{"compound": "β-germanium nitride", "system": "sulfur on the nitrogen site (site 1 of 2), 1 of 16 replaced", "method": "DFT-PBE", "substitution energy [eV]": 2.6}
{"compound": "Ti₃Mo₃Al₂C₄", "space_group": "P3m1", "method": "DFT (LDA)", "density of states within about 0.4 eV of the Fermi level [states/eV per atom]": 0.417}
{"compound": "Sn₂PtSSe₅", "space_group": "P3m1", "system": "neutral sulfur-on-tin antisite defect (site 2 of 2), 36-site supercell, all Δμ = 0 relative to the elemental phases", "method": "DFT (LDA)", "remark": "doubtful: it includes the strain energy of another functional's geometry", "defect formation energy [eV]": 1.9}
{"compound": "Re₃MoO₁₂", "space_group": "Cmmm", "system": "hydrogen on the oxygen site (site 5 of 7), H doping level: 4.17%", "method": "DFT-PBEsol", "remark": "doubtful", "density of states within about 0.4 eV of the Fermi level [states/eV per atom]": 0.221}
{"compound": "double perovskite Cs₂AgInF₆", "space_group": "Fm3̄m", "system": "oxygen on the fluorine site, O doping level: 16.7%", "method": "DFT-r2SCAN", "mean distance from the doped site to its nearest neighbour [Å]": 2.013, "change in volume per atom [%]": -5.084}
{"compound": "ordered SnS₁.₅Se₀.₅", "space_group": "Ima2", "system": "neutral tin self-interstitial, periodic cell with 24 atoms", "method": "DFT-PBE", "theoretical gap between filled and empty levels [eV]": 0.000}
{"compound": "ordered NbW₀.₅Mo₀.₅", "space_group": "Cmmm", "system": "(010) face, film thickness 9.1 Å", "method": "DFT-r2SCAN", "remark": "doubtful: it includes the strain energy of another functional's geometry", "surface energy [J/m2]": 2.7}
{"compound": "ordered W₀.₇₅Mo₀.₂₅O₃", "space_group": "Cm", "system": "nitrogen on the oxygen site (site 6 of 7), N doping level: 8.33%", "method": "DFT (LDA)", "net spin moment of the cell [μB]": 1, "largest spin moment on one atom [μB]": 0.481}
{"compound": "ScAlN2", "space_group": "C2/m", "system": "under +1% of biaxial strain in the (11-20) plane ({110} on the underlying cubic axes)", "method": "DFT-PBE", "theoretical widest gap near the Fermi level [eV]": 0.851, "theoretical gap between filled and empty levels [eV]": 0.851}
{"compound": "CdZn2S2Te", "space_group": "P3m1", "system": "P substituting for S (site 1 of 4), 1 in 12", "method": "DFT-PBEsol", "lattice constant a [Å]": 4.011, "lattice constant c [Å]": 20.23, "mean distance from the doped site to its 4 nearest neighbours [Å]": 2.405, "change in volume per atom [%]": -0.752}
{"compound": "GaAlNAs", "space_group": "P3m1", "system": "(112̄0) face, film thickness 5.3 Å", "method": "DFT-PBEsol", "ionization energy [eV]": 5.1}
{"compound": "Mo₂Fe", "space_group": "Fmmm", "system": "(001) face, film thickness 6.4 Å", "method": "DFT-PBE", "remark": "doubtful", "density of states within about 0.2 eV of the Fermi level [states/eV per atom]": 1.050, "largest spin moment on one atom [μB]": 2.286}
{"compound": "B31 nickel monosilicide", "method": "vdW-DF-cx", "theoretical band gap [eV]": 0.0, "experimental value": "band gap 0 eV (metallic, no gap)"}
{"compound": "AuBr", "space_group": "P42/ncm", "method": "PBE+D3", "hole mass (harmonic mean over directions) [m_e]": 0.959}
{"compound": "B₂NP", "space_group": "R3m", "system": "neutral phosphorus vacancy, periodic cell with 52 atoms", "method": "HSE06@PBE", "theoretical widest gap near the Fermi level [eV]": 1.740, "theoretical gap between filled and empty levels [eV]": 1.740, "largest spin moment on one atom [μB]": 0.156}
{"compound": "CoAuC2Se2", "space_group": "Pc", "system": "(010) surface, 16.9 Å film", "method": "DFT-PBE", "remark": "doubtful", "work function [eV]": 4.9}
{"compound": "IrPt₂Cu₃", "space_group": "P3m1", "method": "DFT (LDA)", "density of states within about 0.4 eV of the Fermi level [states/eV per atom]": 0.826, "largest spin moment on one atom [μB]": 0.000}
{"compound": "tungsten disulfide", "space_group": "P6₃/mmc", "system": "isolated sheet, 1L", "method": "rev-vdW-DF2", "electron affinity [eV]": 4.0, "experimental value": "WS2 (R3m): electron affinity 3.62 eV (film, 1 layer, inverse photoemission with UPS)"}
{"compound": "Cu3Au-type TiZn₃", "system": "(111) face, film thickness 17.8 Å", "method": "WC", "density of states within about 0.2 eV of the Fermi level [states/eV per atom]": 0.768}
{"compound": "CsCNS", "space_group": "Pnma", "system": "antimony on the sulfur site, Sb doping level: 12.5%", "method": "DFT-r2SCAN", "net spin moment of the cell [μB]": 1}
{"compound": "ordered Sn₀.₂₅Ge₀.₇₅S₀.₅Se₁.₅", "system": "isolated sheet", "method": "PBEsol+D3", "remark": "doubtful", "electron affinity [eV]": 5.4}
{"compound": "T2-phase sodium niobate", "method": "DFT-PBEsol", "lattice constant a [Å]": 5.480, "lattice constant c [Å]": 3.956, "density [g/cm³]": 4.582, "mean distance to the nearest neighbour [Å]": 2.084, "mean distance from Na to its 8 nearest neighbours [Å]": 2.623, "experimental value": "a = 5.564, c = 3.943 Å (phase II, tetragonal, 873 K); NaNbO3 (orthorhombic, Pbcm): density 4.55 g/cm³"}
{"compound": "TiGeSi", "space_group": "F222", "system": "(110) face, film thickness 6.3 Å", "method": "DFT (LDA)", "work function [eV]": 4.8}
{"compound": "Sn₃S₂Te₂Se₂", "system": "isolated sheet", "method": "DFT-HSE06", "remark": "doubtful", "electron affinity [eV]": 5.1}